Task: estimate the HSE06@PBE result for HgZnIn4O8 (F-43m).
Answer: calculated band gap Eg 1.90 eV

Q: What does PET-MAD-S 1.6 (machine-learned potential) give for monoclinic TiVSiGe (#6) (-0.8% (010) biaxial strain)?
A: The volume is 14.3 Å³ per atom.

Task: estimate the rigid-ion Morse (force field) result for monoclinic ZrGeSi₂O₈ (#5) (remark: without LO-TO splitting).
Answer: highest phonon wavenumber at q = 0 (without LO–TO splitting) 1051 1/cm

Q: What does DFT-PBE give for trigonal ZrSiC₂ (#156) (ordering with P3m1 symmetry, 12% of pairs unlike)?
A: The volume is 13.4 Å³ per atom.

Task: estimate the WC result for monoclinic MgZn₇O₈ (#6) (uniaxial [001] strain of -1.5%).
Answer: calculated band gap Eg 1.06 eV

Q: What does DFT-PBE give for trigonal Sc₂YN₃ (#164)?
A: The minimum optical phonon frequency ω_min at the Γ point (imaginary modes negative) is 143.7 1/cm.

Q: What does SCAN give for rutile titanium(IV) oxide (+1.5% (001) biaxial strain)?
A: The calculated band gap Eg is 2.23 eV.
Measurements on unstrained TiO2 (rutile, P42/mnm) find a band gap of 3.05 eV (crystalline).

Task: estimate the DFT-PBEsol result for tetragonal CaZn₃O₄ (#121) (uniaxial [100] strain of -0.5%).
Answer: volume 13.0 Å³ per atom

Q: What does DFT (LDA) give for orthorhombic In₄P₃As (#25)?
A: The hole effective mass (harmonic mean over directions) is 0.069 mₑ.

Task: estimate the PBE0 result for β-trimagnesium diarsenide.
Answer: calculated band gap Eg 2.20 eV
Experimentally, Mg3As2 (cubic, Ia-3) has a band gap of 2.6 eV.

Q: What does DFT (LDA) give for orthorhombic NaTiSSe (#25) (+2% (001) biaxial strain)?
A: The calculated band gap Eg is 0.00 eV.

Task: estimate the optB88-vdW result for tetragonal TaNbIr₂ (#123) (remark: without LO-TO splitting).
Answer: highest phonon wavenumber at q = 0 (without LO–TO splitting) 223 1/cm

Task: estimate the PBE+D3(BJ) result for trigonal TiPt₃SSe₇ (#156) (-2.4% (112̄0) biaxial strain).
Answer: perpendicular strain ε⊥ along the (112̄0) normal 1.331 %

Q: What does rSCAN give for tetragonal Al₄P₃As (#121)?
A: The B0 is 87 GPa.

Task: estimate the r²SCAN+D3(BJ) result for orthorhombic Mo₃ReS₈ (#25) (-2% (010) biaxial strain).
Answer: calculated band gap Eg 0.00 eV

Task: estimate the DFT-PBE result for B2 YCu (remark: without LO-TO splitting).
Answer: highest phonon wavenumber at q = 0 (without LO–TO splitting) 139 1/cm

Task: estimate the DFT-PBE result for orthorhombic MgSnSeTe (#46).
Answer: calculated direct band gap 0.168 eV

Q: What does DFT-PBEsol give for L12 MnPt₃ (#221) (remark: without LO-TO splitting)?
A: The highest phonon wavenumber at q = 0 (without LO–TO splitting) is 210 1/cm.

Task: estimate the PET-OMat-S (machine-learned potential) result for trigonal SiGe (#164) (+0.8% (112̄0) biaxial strain) (remark: without LO-TO splitting).
Answer: highest phonon wavenumber at q = 0 (without LO–TO splitting) 467 1/cm
Experimentally, Si0.5Ge0.5 (diamond-type random alloy, Fd-3m) has a highest zone-centre phonon of 490 cm⁻¹ (film, 300 K, Raman scattering).

Q: What does DFT-PBE give for Pb2Si3C4Ge (P3m1)?
A: The electronic density of states near the Fermi level (within about 0.2 eV) is 0.155 states/eV per atom.

Task: estimate the DFT-r2SCAN result for Ti2NbVN4 (C2/m).
Answer: formation energy per atom -1.58 eV atom⁻¹

Q: What does DFT-r2SCAN give for CdSc2Te4 (I-4) (-4.5% uniaxial strain along [001])?
A: The calculated direct band gap is 2.083 eV.

Q: What does r²SCAN+D3(BJ) give for orthorhombic PbMg₃S₂Se₂ (#65)?
A: The hole effective mass (harmonic mean over directions) is 0.511 mₑ.

Q: What does DFT-PBE give for rhombohedral Li₄AgI₅ (#166)?
A: The me* is 0.64 mₑ.